Computed values

| Compound | Space group | Case | Theory | Volume [Å³/atom] | expt. |
|---|---|---|---|---|---|
| Nb3 W2 | Fmmm, #69 | - | GGA-PBEsol | 16.7 | - |
| O3 Sc2 | P6/mmm, #191 | - | GGA-PBEsol | 14.6 | O3 Sc2 (Ia-3): volume 11.80 Å³/atom (diffraction) |
| hexagonal MgB2 | - | - | r²SCAN | 9.5 | volume 9.68 Å³/atom (diffraction) |
| zinc-blende CdS | - | - | GGA-PBEsol | 24.8 | volume 24.81 Å³/atom (diffraction) |
| As3 B4 Bi5 In4 | Pmm2, #25 | - | GGA-PBEsol | 25.0 | - |
| MgTa2O6 | P42/mnm | - | GGA-PBEsol | 11.4 | volume 11.38 Å³/atom (diffraction) |
| Fe3 Sb1 | Pm-3m, #221 | - | SevenNet-l3i5 (machine-learned potential) | 13.6 | - |
| Cu5FBr4 | I4/mmm | at 3 GPa | r²SCAN | 17.8 | - |
| Al1 B1 Ga1 Sb3 | Cm, #8 | - | rev-vdW-DF2 | 24.5 | - |
| Co1 O4 S1 | Cmcm, #63 | under 3 GPa | PET-OMat-S (machine-learned potential) | 11.1 | Co1 O4 S1 (Pnma) at ambient pressure: volume 11.45 Å³/atom (diffraction) |
| CdZn3S2Se2 | Cmm2 | +1.6% biaxial strain in the (100) plane | GGA-PBEsol | 22.5 | - |
| Al1 C4 Si1 Ti6 | P-6m2, #187 | +3% biaxial strain parallel to (0001) | r²SCAN | 12.9 | - |